Formula & Space group & Case & Functional & Calculated band gap [eV] & measured \\
\hline
Hg2Zn3S5 (100) & Imm2, #44 & film 5.9 angstroms in thickness & HSE06 & 2.64 & - \\
Ga2Te5 & Cmc21 & - & LDA & 0.72 & Ga2Te5 (I4/m): smallest direct gap = 1.36 eV (film, optical absorption corrected for scattering) \\